First-principles data

Compound & Space group & lab value & Functional & Result \\
\hline
antifluorite magnesium stannide & Fm-3m, No. 225 & volume 25.80 Å³/atom (diffraction) & r2SCAN+rVV10 & V/N 25.5 A^3/atom \\
triclinic zinc metavanadate & P-1, No. 2 & ZnV2O6 (C2): density 4.38 g/cm³ (single crystal, X-ray density) & r2SCAN & calculated density 2.00 g/cm3; cohesive energy of the solid 5.40 eV atom⁻¹ \\